Simulation summary

the lithium gold vanadium oxide Li₂AuVO₂ [P3̄m1, trigonal] was studied in r²SCAN, where its E_form equals -1.84 eV per atom.
MgNiP₂O₇ [C2, monoclinic] was studied in r2SCAN+U, where its mh* (∥ b) equals 8.4 m_0, its hole eff. mass (4° from a) equals 12 m_0 and its hole effective mass at 4 degrees from the direction perpendicular to the ab plane equals 18 m_0.
C₂H₇NO₂S [P2₁/c, monoclinic] was studied in r2SCAN+rVV10, where its atomic volume equals 8.9 Å³ per atom. Experimentally, it has a volume of 9.47 Å³/atom (150 K, diffraction).
the potassium lithium uranium sulfide K₂Li₂US₄ [C2/m, monoclinic] was studied in HSE, where its calculated lowest direct bandgap equals 2.78 eV.
Cs2Rb3Cl5 [C2/m] was studied in r2SCAN+rVV10 shifted to the HSE06 gap, where its refractive index in the long-wavelength limit equals 1.56, its high-frequency dielectric constant equals 2.42, its index of refraction at 589 nm equals 1.57, its optical anisotropy Δn in the long-wavelength limit equals 0.007, its birefringence value (Δn) at λ = 589 nm equals 0.007 and its reciprocal dispersive power equals 49.
C₅H₅AuClNO [P1̄, triclinic] was studied in r2SCAN+rVV10 shifted to the HSE06 gap, where its lowest photon energy with direct absorption coefficient α_dir ≥ 1 μm⁻¹ equals 3.04 eV, its calculated onset–gap separation (E_onset − E_gap) equals 0.14 eV, its lowest photon energy with direct absorption coefficient α_dir ≥ 10 μm⁻¹ equals 3.10 eV, its absorption coefficient at 589 nm from direct transitions equals 0.00 per μm and its η_max of an ideal 0.5 μm thick solar cell (direct transitions only) equals 4.2 %.
Within r2SCAN+rVV10, RbAg3HfSe4 [P-43m] is found to have a shortest Hf–Se distance of 2.50 angstrom, a shortest Ag–Se distance of 2.73 angstrom and a shortest Rb–Se distance of 3.14 angstrom.
the strontium bismuth tin sulfide Sr₂BiSnS₅ [Cmc2₁, orthorhombic] was studied in r2SCAN+rVV10, where its ωp equals 2.25 eV, its rms Fermi velocity ⟨v_F²⟩^(1/2) equals 5.61 ×10⁵ m/s, its figure of merit ρ0λ equals 65.6 ×10⁻¹⁶ Ω m², its plasma frequency along the direction where it is lowest equals 0.25 eV, its maximum plasma frequency equals 3.82 eV and its resistivity scaling figure of merit ρλ for the best axis equals 23.9 ×10⁻¹⁶ Ω m².
Within r2SCAN+rVV10, Ca₅Sb₃O [I4/mcm, tetragonal] is found to have an average QTAIM atomic volume of Ca of 14.9 Å^3, an average QTAIM atomic volume of Sb of 49.6 Å^3 and an average QTAIM atomic volume of O of 17.7 Å^3.
the magnesium iridium zinc boride Mg₂Ir₅ZnB₂ [P4/mbm, tetragonal] was studied in r²SCAN, where its electron occupation of the 5d subshell per iridium atom equals 8.2, its occupied Ir 5d band centre relative to EF equals -2.98 eV, its electron occupation of the 3d subshell per zinc atom equals 9.9, its occupied Zn 3d band centre relative to EF equals -7.14 eV, its electron occupation of the 2p subshell per boron atom equals 2.6 and its occupied B 2p band centre relative to EF equals -5.19 eV.
Li2MnPuSe4 [P2/m] was studied in r²SCAN, where its magnetic moment on the manganese atom equals 4.36 Bohr magnetons and its magnetic moment on the plutonium atom equals 4.37 Bohr magnetons.
Within r2SCAN+rVV10, the potassium calcium neptunium chloride KCaNpCl₆ [P3̄1c, trigonal] is found to have an E_form of -2.53 eV per atom.
Within r²SCAN, intermetallic HoMgIn [P6̄2m, hexagonal] is found to have an ε2 at 0.5 eV excluding the intraband (Drude) term of 22, an ε2 at 0.75 eV excluding the intraband (Drude) term of 31, an ε2 at 1 eV excluding the intraband (Drude) term of 41, an ε2 at 1.25 eV excluding the intraband (Drude) term of 38, an ε2 at 1.5 eV excluding the intraband (Drude) term of 41 and an ε2 at 2 eV excluding the intraband (Drude) term of 25.
intermetallic SrAu₆Ga₄ [P6̄m2, hexagonal] was studied in r²SCAN (remark: metallic, and in good metals electrons carry most of the heat), where its ratio of bulk modulus to shear modulus equals 4.69, its vl equals 3.25 km/s, its transverse wave speed cT equals 1.32 km/s, its average speed of sound equals 1.50 km/s, its Debye temp. equals 168 K and its amorphous limit of the lattice thermal conductivity equals 0.46 W/m-K.
intermetallic La₂Mg₂Ru [C2/c, monoclinic] was studied in r²SCAN, where its ε′(633 nm) equals -0.93 and its ε2 at 633 nm equals 19.
Within r2SCAN shifted to the HSE06 gap, the barium yttrium scandium oxide Ba₂YScO₅ [Cmc2₁, orthorhombic] is found to have a refractive index along the a axis at 589 nm of 1.99, an index of refraction along b at a wavelength of 589 nm of 1.98 and a refractive index nc at 589 nm of 1.96.
Within r2SCAN+U+rVV10, the rubidium cadmium vanadium chloride RbCdVCl₆ [C2, monoclinic] is found to have a mean V spin magnetic moment including the spin polarization it induces of 2 Bohr magnetons.
Within r2SCAN+rVV10, the sodium lead neptunium bromide NaPbNpBr₆ [P3̄1c, trigonal] is found to have an absolute local spin moment on Np including SOC of 3.63 Bohr magnetons and a total spin moment (SOC included) of 3.88 μB per formula unit.
ZrPo [P63/mmc] was studied in r²SCAN, where its shortest Zr–Po distance equals 3.02 angstrom.
Sr(NH₂)₂ [P2₁/c, monoclinic] was studied in r²SCAN, where its bulk elastic modulus equals 26 GPa.
the rubidium lead fluoride Rb₂PbF₄ [Pbam, orthorhombic] was studied in r²SCAN, where its average partial charge on rubidium by Bader partitioning equals 0.90 e, its average partial charge on lead by Bader partitioning equals 1.56 e and its average partial charge on fluorine by Bader partitioning equals -0.84 e.
the copper tantalum fluoride Cu₂TaF₈ [P3̄m1, trigonal] was studied in r2SCAN+U, where its T_vis of a 10 nm film equals 97 %, its spectral width of the hyperbolic regime equals 1.03 eV and its average interband ε₂ between 800 and 2500 nm equals 0.00.
the lanthanum hafnium niobium nitride LaHfNbN₃ [P2₁/m, monoclinic] was studied in HSE, where its calculated band gap equals 0.00 eV.
Within r²SCAN, the actinium cadmium silicide AcCdSi [Imma, orthorhombic] is found to have a R at λ = 450 nm of 44 %, a R at λ = 550 nm of 53 %, a R at λ = 633 nm of 51 % and a R at λ = 650 nm of 51 %.
Within r²SCAN, intermetallic La₂YCu₂Ga₂ [R3̄m, rhombohedral] is found to have an EFG tensor eigenvalue Vzz for La of 7.26 ×10²¹ V/m², a La quadrupolar asymmetry parameter ηQ of 0.00, an abs(CQ) for La of 36.2 MHz, a highest ν_NQR(La) of 7.75 MHz, an EFG tensor eigenvalue Vzz for Y of 0.21 ×10²¹ V/m² and an Y quadrupolar asymmetry parameter ηQ of 0.00.
the silver chromium sulfide AgCr₅S₈ [P2₁/m, monoclinic] was studied in r²SCAN, where its pressure derivative of the band gap equals -14.4 meV/GPa, its calculated volume deformation potential of the band gap aV equals 0.90 eV, its calculated direct-gap volume deformation potential aV equals 0.59 eV, its logarithmic volume derivative of the magnetic moment equals 0.33 and its bulk modulus of elasticity equals 62.8 GPa.
Within r2SCAN+rVV10, Cm2CCl2 [P-3m1] is found to have an E_form of -1.61 eV per atom.
Zr2FePtBi2 [I-42d] was studied in r²SCAN, where its m*_DOS (electrons) equals 0.36 m_0, its electron effective density of states (Nc) at 300 K equals 5.4e+18 cm⁻³, its E_CB2 − E_CB1 equals 0.09 eV, its hole mass equals 1.7 m_0, its hole density-of-states effective mass equals 4.8 m_0 and its effective density of states in the valence band at 300 K equals 2.7e+20 cm⁻³.
Within r²SCAN, intermetallic Ni₆PdPt₅ [Immm, orthorhombic] is found to have a calculated band gap of 0.00 eV.
Within r²SCAN, intermetallic Zr₅ZnSn₃ [P6₃/mcm, hexagonal] (remark: metallic, and in good metals electrons carry most of the heat) is found to have a ratio of bulk modulus to shear modulus of 1.55, a vl of 5.31 km/s, a transverse wave speed cT of 3.13 km/s, an average speed of sound of 3.47 km/s, a Debye temp. of 372 K and an amorphous limit of the lattice thermal conductivity of 0.84 W/m-K.
Within r²SCAN, Sr2CeHfO6 [P21/c] is found to have an average partial charge on strontium by Bader partitioning of 1.61 e, an average partial charge on cerium by Bader partitioning of 2.33 e, an average partial charge on hafnium by Bader partitioning of 2.68 e and an average partial charge on oxygen by Bader partitioning of -1.37 e.
Within r²SCAN, the cobalt boride Co₃B [Cmcm, orthorhombic] is found to have a small-sphere absorption in water over the 400–700 nm range of 15 μm²/μm³ and a small-sphere absorption in water over the 700–1350 nm range of 5.0 μm²/μm³.